{"compound": "MgZnO2", "space_group": "P-4m2", "method": "PET-MAD-S 1.6 (machine-learned potential)", "volume [Å³/atom]": 11.8}
{"compound": "IrNiSi2", "space_group": "Pmn21", "method": "DFT (LDA)", "density of states within about 0.2 eV of the Fermi level [states/eV per atom]": 0.186}
{"compound": "YSc2InN4", "space_group": "I4/mmm", "method": "DFT-PBEsol", "elastic constant C33 [GPa]": 339.8, "elastic constant C44 [GPa]": 126.3, "Poisson's ratio (Hill average)": 0.234, "longitudinal speed of sound in a polycrystal [km/s]": 7.760, "transverse speed of sound in a polycrystal [km/s]": 4.570, "elastic Debye temperature [K]": 651.4}
{"compound": "columbite titanium(IV) oxide", "method": "hybrid DFT (HSE06)", "calculated widest gap near the Fermi level [eV]": 4.179, "calculated gap between filled and empty levels [eV]": 4.179, "lab value": "TiO2 (Pbcn): band gap 3.18 eV (powder, nanostructure, valence-loss EELS and UV-VIS diffuse reflectance)"}